crystal & symmetry & system & theory & calculated band gap Eg [eV] & expt. \\
\hline
dicobalt silicide & P63/mmc, No. 194 & at 10 GPa & PBE & 0.00 & Co2Si (Pnma) at ambient pressure: band gap = 0 eV (metallic, no gap) \\
GaBPSb & P3m1, No. 156 & +1.6% biaxial strain in the (10-10) plane & GW (G0W0@PBE) & 1.00 & - \\
CdZnSSe & P3m1 & +2% biaxial strain in the (0001) plane & HSE06@PBE & 1.97 & Cd0.5Zn0.5S0.5Se0.5 (wurtzite, P63mc): band gap = 2.45 eV (film, 300 K, optical transmission) \\
platinum silicide & Pm-3m, No. 221 & at 12 GPa & LDA & 0.00 & PtSi (phase not stated) at ambient pressure: band gap = 0 eV (metallic, no gap) \\
ZrPdTe4 & P-3m1, No. 164 & - & rev-vdW-DF2 & 0.00 & - \\
Zn6WTeN8 & Pm, No. 6 & +1.2% uniaxial strain along [001] & PBEsol & 1.13 & - \\
MgZn2O3 & P3m1, No. 156 & - & HSE06@PBE & 2.97 & MgZn2O3 (alloy, P63mc): band gap = 3.99 eV (film, optical transmission) \\
Li8HfO6 & R-3, No. 148 & +2.4% biaxial strain in the (11-20) plane, other dimensions held & PBE0@PBE & 7.74 & - \\
B2 NiAl & Pm-3m & at 4 GPa & r2SCAN & 0.00 & NiAl (CsCl structure, Pm-3m) at ambient pressure: band gap = 0 eV (metallic, no gap) \\
potassium orthostannate & P-1, No. 2 & -0.5% biaxial strain in the (001) plane & HSE06@PBE & 4.09 & - \\
tetragonal BaTiO3 & P4mm & +2% biaxial strain in the (001) plane, other dimensions held & PBE & 1.76 & unstrained BaTiO3 (P4mm): band gap = 3.15 eV \\
Al2NP & R3m, No. 160 & -0.5% uniaxial strain along [11-20] & PBE+D3 & 0.00 & - \\
InGaAlAs3 & Cm, No. 8 & - & PBE+D3 & 0.28 & - \\
rhombohedral lanthanum aluminum oxide & - & - & HSE06+D3(BJ) & 5.54 & band gap = 5.6 eV (single crystal, optical measurement) \\
B2AlP2Sb & P3m1, No. 156 & - & GW (G0W0@PBE) & 1.08 & - \\
InGaSnO5 & P2/m & - & PBE0@PBE & 3.62 & - \\
RuRhCo2 & P3m1 & +1.5% biaxial strain in the (0001) plane, other dimensions held & rSCAN & 0.00 & - \\
Zr4CoCu & I422, No. 97 & on the lattice of Zr4CoAu & PBE & 0.00 & - \\
Zr2Fe3Ge & P63/mmc, No. 194 & no spin & PBEsol & 0.00 & - \\
Cd3Ga & R-3m, No. 166 & - & LAK & 0.00 & - \\
SnSiO4 & P21, No. 4 & - & HSE06@PBE & 4.77 & - \\
VWN2 & Imm2, No. 44 & -1% uniaxial strain along [100] & r²SCAN+rVV10 & 0.00 & - \\
GeSi2O6 & C222, No. 21 & +3% uniaxial strain along [001] & HSE06@PBE & 6.60 & - \\
TaNbCN & Pm, No. 6 & +3% uniaxial strain along [100] & WC & 0.00 & - \\